First-principles data

1. Rb2Zn2OSe2 [C2/m], under uniaxial strain of +2% in the [100] direction: DFT-r2SCAN lattice constant a 12.59 Å, lattice constant b 4.071 Å, lattice constant c 7.827 Å, density 4.643 g/cm³, mean distance to the nearest neighbour 2.372 Å, shortest distance from O to its first shell of neighbours 1.901 Å
2. HfTi2SiC4 [P3m1]: DFT-r2SCAN lattice constant a 3.368 Å, lattice constant c 10.61 Å, density 5.585 g/cm³, mean distance to the nearest neighbour 1.987 Å, shortest distance from Si to its first shell of neighbours 1.850 Å, longest distance from Si to its first shell of neighbours 2.012 Å
3. AlB2-type hafnium diboride, under uniaxial strain of -1.5% in the [11-20] direction: DFT-r2SCAN lattice constant a 3.126 Å, lattice constant c 3.494 Å, density 11.33 g/cm³, mean distance to the nearest neighbour 2.027 Å, shortest distance from B to its first shell of neighbours 1.790 Å, longest distance from B to its first shell of neighbours 1.813 Å [observed: unstrained HfB2 (P6/mmm): a = 3.14, c = 3.48 Å (powder), density = 11.19 g/cm³]
4. zircon-type LuVO4 [I41/amd], +2% uniaxial strain along [110]: DFT-r2SCAN lattice constant a 7.038 Å, lattice constant c 6.204 Å, density 6.270 g/cm³, mean distance to the nearest neighbour 1.797 Å, shortest distance from O to its first shell of neighbours 1.706 Å, longest distance from O to its first shell of neighbours 1.706 Å [observed: LuVO4 (zircon-type, I41/amd): density = 6.266 g/cm³ (single crystal, 296 K, X-ray density, single-crystal X-ray diffraction); unstrained LuVO4 (zircon, I41/amd): a = 7.026, c = 6.231 Å]
5. Heusler TiPd2In: DFT-r2SCAN lattice constant a 6.401 Å, density 9.509 g/cm³, mean distance to the nearest neighbour 2.772 Å [observed: a = 6.365 Å]
6. CH5NO2 [Pc], at 1 GPa: r²SCAN+D3(BJ) lattice constant a 3.501 Å, lattice constant b 4.601 Å, lattice constant c 8.939 Å, density 1.454 g/cm³, mean distance to the nearest neighbour 1.099 Å, shortest distance from C to its first shell of neighbours 1.106 Å [observed: CH5NO2 (Pc): a = 3.775, b = 4.674, c = 9.095 Å (single crystal, 200 K, single-crystal X-ray diffraction, on the paper's own axes)]
7. AsCl2Br [P1], P = 8 GPa: HSE06+D3 lattice constant a 3.613 Å, lattice constant b 5.096 Å, lattice constant c 5.789 Å, density 4.146 g/cm³, mean distance to the nearest neighbour 2.239 Å, shortest distance from As to its first shell of neighbours 2.202 Å
8. SnGe2Si5 [P-42m]: DFT-r2SCAN lattice constant a 5.637 Å, lattice constant c 5.630 Å, density 3.753 g/cm³, mean distance to the nearest neighbour 2.413 Å, shortest distance from Sn to its first shell of neighbours 2.535 Å, longest distance from Sn to its first shell of neighbours 2.535 Å
9. Y2Ru3Cu [R-3m]: DFT-PBEsol lattice constant a 5.212 Å, lattice constant c 12.91 Å, density 8.934 g/cm³, mean distance to the nearest neighbour 2.757 Å
10. HfZrB4 [Pmmm]: DFT-r2SCAN lattice constant a 3.153 Å, lattice constant b 3.514 Å, lattice constant c 5.461 Å, density 8.590 g/cm³, mean distance to the nearest neighbour 2.051 Å
11. FrKF2 [R-3m], -2.4% biaxial strain parallel to (0001): DFT-r2SCAN lattice constant a 3.959 Å, lattice constant c 20.48 Å, density 5.378 g/cm³, mean distance to the nearest neighbour 2.785 Å, shortest distance from Fr to its first shell of neighbours 3.009 Å, longest distance from Fr to its first shell of neighbours 3.009 Å
12. InGa3AlSb5 [R3m]: DFT-r2SCAN lattice constant a 4.402 Å, lattice constant c 54.03 Å, density 5.274 g/cm³, mean distance to the nearest neighbour 2.674 Å
13. CsZn4BiAs2 [P4/mmm], under uniaxial strain of -1% in the [001] direction: DFT-r2SCAN lattice constant a 4.275 Å, lattice constant c 11.04 Å, density 6.196 g/cm³, mean distance to the nearest neighbour 2.720 Å, shortest distance from As to its first shell of neighbours 2.518 Å, longest distance from As to its first shell of neighbours 2.518 Å
14. SrMgAg5 [I-4m2], under uniaxial strain of -0.75% in the [001] direction: DFT-r2SCAN lattice constant a 7.279 Å, lattice constant c 5.445 Å, density 7.498 g/cm³, mean distance to the nearest neighbour 2.840 Å, shortest distance from Sr to its first shell of neighbours 3.152 Å, longest distance from Sr to its first shell of neighbours 3.375 Å
15. BaMgB2O5 [C2], +1% biaxial strain parallel to (100): DFT-HSE06 lattice constant a 6.331 Å, lattice constant b 9.315 Å, lattice constant c 4.150 Å, density 3.606 g/cm³, mean distance to the nearest neighbour 1.580 Å, shortest distance from Ba to its first shell of neighbours 2.716 Å
16. Sc2GaN3 [I4/mmm], -1% biaxial strain parallel to (001): DFT-HSE06 lattice constant a 3.102 Å, lattice constant c 13.24 Å, density 5.257 g/cm³, mean distance to the nearest neighbour 2.158 Å, shortest distance from Ga to its first shell of neighbours 2.163 Å, longest distance from Ga to its first shell of neighbours 2.193 Å